- ZrAuAgLi2S4 [I222]: PET-OMAD-S+D3(BJ) (machine-learned potential) mean atomic volume 19.6 Å^3/atom
- HgSiPH [P3m1]: LDA mean atomic volume 19.2 Å^3/atom
- Bi2OSe2 [C2/m]: SevenNet-0+D3(BJ) (machine-learned potential) mean atomic volume 23.5 Å^3/atom
- NiCo3GeSi3 [R3]: HSE06 mean atomic volume 10.9 Å^3/atom
- Ge3Si3C2 [Cm]: r2SCAN+SOC mean atomic volume 15.5 Å^3/atom
- Sn4Se3Te [Cmmm]: r2SCAN+SOC mean atomic volume 28.4 Å^3/atom
- AgLuMg2 [F-43m]: vdW-DF-C09 mean atomic volume 20.7 Å^3/atom
- Lu2MgO4 [Imma]: BEEF-vdW mean atomic volume 13.8 Å^3/atom
- SnCuLiMgS4 [I-4]: HSE06 mean atomic volume 21.4 Å^3/atom
- AlSr3O [Pm-3m]: SevenNet-0 (machine-learned potential) mean atomic volume 28.0 Å^3/atom
- spinel Ga2ZnO4, uniaxially strained by -1.5% along [111]: r²SCAN mean atomic volume 10.2 Å^3/atom
- RuNbSi [P-6m2], +1% biaxial strain parallel to (10-10): HSE06 mean atomic volume 14.7 Å^3/atom
- IrLa [C2/m]: PBEsol mean atomic volume 29.3 Å^3/atom
- LiCu2VSeS3 [Cm]: PET-OMat-S (machine-learned potential) mean atomic volume 22.1 Å^3/atom
- Mg5SSeTe3 [R3m]: PET-MAD-S 1.6+D3(BJ) (machine-learned potential) mean atomic volume 29.2 Å^3/atom
- Cs2SnHgCl6 [R-3]: PBEsol mean atomic volume 31.1 Å^3/atom
- BiSbSeTe2 [P2/m], uniaxially strained by -1.5% along [010]: r2SCAN+D3(BJ) mean atomic volume 31.8 Å^3/atom
- Ga4As2BiP [I-4], -0.8% biaxial strain in the (110) plane: GFN1-xTB (tight binding) mean atomic volume 26.4 Å^3/atom
- Ga2O3 [R-3]: r²SCAN mean atomic volume 10.1 Å^3/atom; vs measured: Ga2O3 (C2/m): volume = 10.44 Å³/atom (273 K, diffraction)
- Al3Ag [Cmcm]: EAM (force field) mean atomic volume 16.7 Å^3/atom
- NbOs3 [Pm-3m]: r²SCAN mean atomic volume 14.9 Å^3/atom
- Nb2Ti2CN3 [P4mm]: r2SCAN+rVV10 mean atomic volume 10.2 Å^3/atom
- In2SrBa2As2P2 [Cm]: SOGGA mean atomic volume 27.8 Å^3/atom
- AuNi5 [P4/mmm]: r²SCAN mean atomic volume 11.8 Å^3/atom